Simulation summary

SnGeSb4Se8, sheet by DFT-HSE06 (remark: doubtful: the step to a band edge, which was taken from another method's bands, may not hold here) -> theoretical smallest direct gap 0.496 eV
Cd₅In₃ (#156) by DFT-PBEsol -> atomic volume 22.6 A^3/atom
WZ AlAs by RPBE -> atomic volume 24.1 A^3/atom; vs experiment: AlAs (F-43m): volume = 22.67 Å³/atom (diffraction)
BaPb₂P₂ (#164) by DFT-PBEsol (remark: without LO-TO splitting) -> highest optical phonon frequency at Γ 271 1/cm